Calculated properties

formula  symmetry  case  observed  theory  remark  heat of formation [eV/atom]
Fe2BiSb2O7  P2_1, no. 4  -  -  PBE+U  -  -1.6
Ta2V3CN4  P3m1, no. 156  -  -  MACE-MPA-0 (machine-learned potential)  -  -0.8
cadmium fluoride  P6_222, no. 180  -  CdF2 (Fm-3m): formation enthalpy = -700 kJ/mol (298 K, thermochemical tables)  LDA  doubtful: it includes the strain energy of another functional's geometry  -2.0
SrAl2HfO6  R32, no. 155  -  -  PBE  -  -3.0
Sr2CaMoO6  Fm-3m, no. 225  -  -  PBEsol  -  -2.7
Fe2CoPd  R3m, no. 160  -  -  BLYP  doubtful: it includes the strain energy of another functional's geometry  0.1
Cu2NF  P-4m2, no. 115  -  -  vdW-DF-cx  -  -0.3
Mn3PtAu2Sb3  P3m1, no. 156  -  -  LDA  doubtful: it includes the strain energy of another functional's geometry  0.2
ZrHfC2  Pmmn, no. 59  -  -  optB88-vdW  doubtful: it includes the strain energy of another functional's geometry  -1.1
zirconium silicate  F-43m, no. 216  -  ZrSiO4 (zircon, I41/amd): formation enthalpy = -2023.8 kJ/mol (298 K)  PBEsol  -  -3.0
Ni3In2PBr  R3m, no. 160  -  -  PBEsol  -  -0.3
Cu2AuCl3  P-3m1  -  -  PET-MAD-S 1.6 (machine-learned potential)  -  -0.3
Ge3Si3N8  Cc, no. 9  -  -  r2SCAN  -  -0.7
NaTlF4  R-3m  -  -  PET-MAD-S 1.6 (machine-learned potential)  -  -2.4
RuNiGe2  Pmc2_1, no. 26  -  -  RPBE  doubtful: it includes the strain energy of another functional's geometry  -0.1
NbWS2Se2  P3m1, no. 156  -  -  r²SCAN+rVV10  doubtful: it includes the strain energy of another functional's geometry  -0.9
zinc-blende indium nitride  -  -  InN (P63mc): formation enthalpy = -4.8 kcal/mol (298 K)  PBEsol  -  0.0
PZT 50/50  Amm2, no. 38  -  -  PBE  -  -2.4
GeSe2O6  P2_1/c, no. 14  -  -  r2SCAN  doubtful: it includes the strain energy of another functional's geometry  -1.1
LaBiAl2O6  P4/mmm, no. 123  -  -  r2SCAN  doubtful: it includes the strain energy of another functional's geometry  -3.0
La2NiSi6  Amm2, no. 38  -  -  PBEsol  -  -0.5
Y2ScAlN4  R3m, no. 160  ordering with R3m symmetry, 30% of pairs unlike  -  PBEsol  -  -1.7
Co3Sn2S2  R-3m, no. 166  ferromagnetic  -  PBE+D2  doubtful: it includes the strain energy of another functional's geometry  -0.4
ScFeO3  R3c  -  -  WC  doubtful: it includes the strain energy of another functional's geometry  -2.4